Simulation summary

triclinic CsRbHg2 (space group P-1) by PET-MAD-S 1.6 (machine-learned potential) -> formation energy -0.23 eV/atom
monoclinic Pb3Zn2S2Te3 (space group Cm) by PET-OMat-S (machine-learned potential) -> formation energy -0.40 eV/atom
trigonal NaSnGaF6 (space group P312), neutral F self-interstitial, supercell of 27 atoms by HSE06 hybrid DFT -> computed widest gap near the Fermi level 2.503 eV, computed gap between filled and empty levels 1.780 eV, net spin moment of the cell 1 μB, largest spin moment on one atom 0.229 μB
rhombohedral SnSb3 (space group R-3m), substitutional Al impurity at the Sb site, 1 in every 24 substituted by BEEF-vdW -> density of states within about 0.4 eV of the Fermi level 0.386 states/eV per atom
SrPdF5 (space group C2/c) by DFT-LDA -> computed gap between filled and empty levels 0.000 eV
NiSe, slab cut parallel to the (0001) plane, thickness ~8 Å, Te replacing the outermost Se atoms by HSE06 hybrid DFT (remark: doubtful: this k-mesh is coarse for a metal) -> work function 4.36 eV
tetragonal Fe5Co4Ni (space group P4/m) by BLYP -> magnetic moment 2.11 μB/atom [experiment: Fe5Co4Ni (alloy, Im-3m): saturation moment per atom = 2.126 μB (300 K, VSM saturation at room temperature)]
Ag3MnF7, slab cut parallel to the (010) plane, thickness t ≈ 11 Å (ordered-cell indices), Na substitution at the outermost Ag sites by HSE06 hybrid DFT -> computed band gap 2.26 eV
NaCl-type CeO, (001) surface plane, 7.4 Å thick layer by GAM -> surface energy 0.78 J/m2
Hg4ZnCd5S6Te4 (space group Cm) by SevenNet-0 (machine-learned potential) -> transverse speed of sound in a polycrystal 1.344 km/s, elastic Debye temperature 146.0 K
NiCu5Al4 (space group P3m1), In substituting for Al (site 2 of 4), 25% In by GGA-PBEsol (remark: doubtful) -> net spin moment of the cell 0.198 μB, largest spin moment on one atom 0.200 μB
ZrFeSb (space group P63mc), (11-20) surface, 10.8 Å film by GGA-PBEsol (remark: doubtful) -> computed band gap 0.00 eV